K2AuBr4 in No. 123
functional: rSCAN
volume: 34 Å³/atom

La3RuTe in C2/m
functional: PET-OMat-S (machine-learned potential)
volume: 31 Å³/atom

Cu2SiTe3 in No. 8
functional: GGA-PBEsol
volume: 25 Å³/atom

InAlGa2As2Sb2 in No. 8
functional: PET-OMat-S (machine-learned potential)
volume: 28 Å³/atom

Y5RhPd4 in No. 123
functional: r2SCAN meta-GGA
volume: 21 Å³/atom

Ti5Ni3Pd3Al in No. 44
functional: r2SCAN meta-GGA
volume: 14 Å³/atom

TiPt2 in No. 71
functional: MEAM (force field)
volume: 15 Å³/atom

Sr3Fe2PbO9 in P-3m1
functional: r2SCAN meta-GGA
volume: 13 Å³/atom

ZrHf4Co in No. 123
functional: GGA-PBEsol
volume: 19 Å³/atom

CoNiCu3 in No. 44
functional: SevenNet-0 (machine-learned potential)
volume: 11 Å³/atom

ZnO in Pbca
functional: HSE06 hybrid DFT
volume: 13 Å³/atom
lab value: ZnO (P63mc): volume 11.90 Å³/atom (293 K, diffraction)

As3Se2SCl3 in No. 146
functional: MACE-MPA-0+D3(BJ) (machine-learned potential)
volume: 26 Å³/atom

SrAs2Se2S2 in No. 1
functional: TM
volume: 27 Å³/atom

Ti2W10AlCu3 in No. 42
functional: r2SCAN meta-GGA
volume: 15 Å³/atom

Mg3Tl4Al2 in No. 12
functional: MACE-MPA-0 (machine-learned potential)
volume: 25 Å³/atom

W4Ir5Zn in No. 123
functional: MACE-MPA-0 (machine-learned potential)
volume: 15 Å³/atom

Y4InS3 in No. 139
functional: MS0
volume: 23 Å³/atom

Ba4Zn2AsP3 in No. 1
functional: SevenNet-0 (machine-learned potential)
volume: 32 Å³/atom

Li4Al2Ga2Te5Se3 in P1
functional: GGA-PBEsol
volume: 27 Å³/atom

Hf3Co6B3Si2Ge in Fmm2
functional: r²SCAN+rVV10
volume: 12 Å³/atom

Hf5Ru4Ni in P4/mmm
functional: r²SCAN+rVV10
volume: 16 Å³/atom

Ag2Cu5 in R-3m
functional: r²SCAN+D3(BJ)-ATM
volume: 13 Å³/atom

ThOHCl in No. 166
functional: MACE-MPA-0+D3(BJ) (machine-learned potential)
volume: 16 Å³/atom

Sr4RhAg in C2/c
functional: r2SCAN meta-GGA
volume: 35 Å³/atom